How well do first-principles methods describe BaBPF10 (P-62m)?

Lattice constant c. Calculations give 6.235 Å with DFT-PBE. Measurements give 6.154 Å (single crystal, 200 K, single-crystal X-ray diffraction).

Lattice constant a. Calculations give 10.58 Å with DFT-PBE. Measurements give 10.225 Å (single crystal, 200 K, single-crystal X-ray diffraction).